LDA+U run on F6GeSr (space group R-3m) finished: atomic volume = 11.8 Å³/atom
r²SCAN run on GaPPt5 (space group P4/mmm), -4.5% uniaxial strain along [110] finished: atomic volume = 14.8 Å³/atom
rigid-ion Morse (force field) run on Al2CaO4 (space group P21/m) finished: atomic volume = 10.2 Å³/atom; vs experimental value: Al2CaO4 (P21/c): volume 12.73 Å³/atom (diffraction)
HSEsol run on CaNi2P2 (space group I4/mmm) finished: atomic volume = 13.6 Å³/atom
r²SCAN run on ordered In0.5Ga0.5Sb (space group C222) finished: atomic volume = 25.5 Å³/atom
GGA-PBEsol run on CaRh2 (space group Fd-3m) finished: atomic volume = 17.2 Å³/atom
r²SCAN run on ScCuTe2 (space group R3m) finished: atomic volume = 26.4 Å³/atom
r2SCAN+rVV10 run on ordered Zn0.2Cd0.8S0.4Se0.6 (space group R3m) finished: atomic volume = 25.8 Å³/atom
r²SCAN run on ordered In0.2Al0.8Sb0.8P0.2 (space group Cm) finished: atomic volume = 28.4 Å³/atom
r²SCAN run on Ti4TaV3C4 (space group R3m) finished: atomic volume = 12.4 Å³/atom
rVV10 run on CSe2 (space group Pa-3) finished: atomic volume = 28.9 Å³/atom
optB86b-vdW run on ordered MgGe0.5Sn0.5 (space group I4/mmm) finished: atomic volume = 21.5 Å³/atom
LDA run on Al2GaB2P5 (space group Cm) finished: atomic volume = 16.1 Å³/atom
HSE run on Al2ZnGeN4 (space group I-4) finished: atomic volume = 10.8 Å³/atom
rVV10 run on Hf2TiSnSe8 (space group C2/m) finished: atomic volume = 25.5 Å³/atom
PET-OMAD-S (machine-learned potential) run on CsLiS (space group P-6m2) finished: atomic volume = 26.2 Å³/atom